Task: estimate the GGA-PBEsol result for ordered In0.4Ga0.6N (R3m) (-2.4% biaxial strain in the (0001) plane).
Answer: E_strain 16.46 meV/atom and average in-plane stress (tensile positive) -8.591 GPa

Q: What does optB88-vdW give for Heusler LiAg2In (Fm-3m)?
A: The volume per atom is 18.2 Å3/atom.
Measurements on it find a volume of 17.72 Å³/atom (diffraction).

Q: What does LAK give for an atomically thin sheet of InSbSTe2?
A: The calculated direct gap Eg,dir is 1.215 eV.

Q: What does rev-vdW-DF2 give for ScNi6AsP3 (P-6m2) (-2.4% uniaxial strain along [0001])?
A: The volume per atom is 12.3 Å3/atom.

Task: estimate the MACE-MPA-0 (machine-learned potential) result for Zn2GaAl3O8 (Cm) (-4.5% biaxial strain in the (010) plane, other dimensions held).
Answer: E_strain 59.17 meV/atom and average in-plane stress (tensile positive) -22.46 GPa

Q: What does MACE-MPA-0 (machine-learned potential) give for B2Al3AsSb4 (Imm2)?
A: The lowest q = 0 optical phonon frequency ν_opt (minus sign if imaginary) is 45.97 cm⁻¹.

Task: estimate the PBE0 result for CdScInO4 (R3m) (+1.5% uniaxial strain along [0001]).
Answer: calculated direct gap Eg,dir 3.219 eV

Q: What does MACE-MPA-0+D3(BJ) (machine-learned potential) give for Sr2PbZrO6 (P4/mmm) (at 4.5 GPa)?
A: The volume per atom is 14.5 Å3/atom.

Task: estimate the TPSS result for ReTe2 (P63/mmc) (remark: doubtful: it includes the strain energy of another functional's geometry).
Answer: formation energy 0.22 eV atom⁻¹

Q: What does GGA-PBEsol give for ordered Hf0.5Zr0.5C (R-3m) (+2.4% biaxial strain in the (11-20) plane)?
A: The c is 16.45 Å, the calculated density is 9.436 g/cm³, the mean nearest-neighbour (NN) spacing is 2.327 Å, the distance from zirconium to the closest atom in its first coordination shell is 2.346 Å, the largest Zr–ligand distance in the first coordination shell is 2.387 Å and the (11-20) out-of-plane strain is -1.193 %.

Q: What does GGA-PBEsol give for AgAlGe2O6 (R-3)?
A: The formation energy is -1.74 eV atom⁻¹.

Task: estimate the SCAN result for InGa5P6 (P3m1).
Answer: calculated direct gap Eg,dir 1.209 eV

Task: estimate the PBE+D3 result for In3AlN4 (Pm) (remark: doubtful: the gap is so narrow that the bands may be inverted).
Answer: reciprocal of the direction-averaged inverse hole effective mass 0.139 m₀

Task: estimate the r2SCAN+D3(BJ) result for GaN5O14 (I-4) (+4.5% biaxial strain in the (001) plane, other dimensions held).
Answer: calculated direct gap Eg,dir 1.817 eV

Task: estimate the DFT-LDA result for KCo2Mg9 (P6/mmm).
Answer: density of states N(E) averaged over approximately EF ± 0.4 eV 0.693 states/eV per atom and largest local magnetic moment (spin contribution) 0.000 μ_B

Task: estimate the r²SCAN result for LuAlO3 (R-3c) (remark: without LO-TO splitting).
Answer: maximum zone-center phonon frequency (no LO-TO splitting) 781 cm⁻¹